DFT (PBEsol) gives rock-salt SrTe a Poisson's ratio (Hill average) of 0.246, a longitudinal speed of sound in a polycrystal of 3.621 km/s, a transverse speed of sound in a polycrystal of 2.103 km/s and an elastic Debye temperature of 210.3 K. DFT (PBEsol) gives rock-salt LiCl (Fm-3m) a Poisson's ratio (Hill average) of 0.225, a longitudinal speed of sound in a polycrystal of 5.550 km/s, a transverse speed of sound in a polycrystal of 3.308 km/s and an elastic Debye temperature of 430.6 K. As measured, LiCl (Fm-3m) has a Poisson's ratio of 0.245 (298 K), a longitudinal speed of sound of 5.256 km/s (rock salt, 295 K, Hill average of single-crystal constants, ultrasonic pulse), a transverse speed of sound of 3.108 km/s (rock salt, 300 K, Hill average of single-crystal constants, ultrasonic pulse) and a Debye temperature of 422 K. r2SCAN meta-GGA predicts that cubic Cs2AgAsBr6 (Fm-3m, #225) has a Poisson's ratio (Hill average) of 0.309, a longitudinal speed of sound in a polycrystal of 3.045 km/s, a transverse speed of sound in a polycrystal of 1.600 km/s and an elastic Debye temperature of 166.2 K. DFT (PBEsol) gives cubic ZnTe a Poisson's ratio (Hill average) of 0.299, a longitudinal speed of sound in a polycrystal of 3.829 km/s, a transverse speed of sound in a polycrystal of 2.050 km/s and an elastic Debye temperature of 224.8 K. As measured, ZnTe (F-43m) has a Poisson's ratio of 0.3 (isotropic average of measured elastic constants), a longitudinal speed of sound of 3.8 km/s (298 K) and a Debye temperature of 223.2 K (0 K value from elastic constants).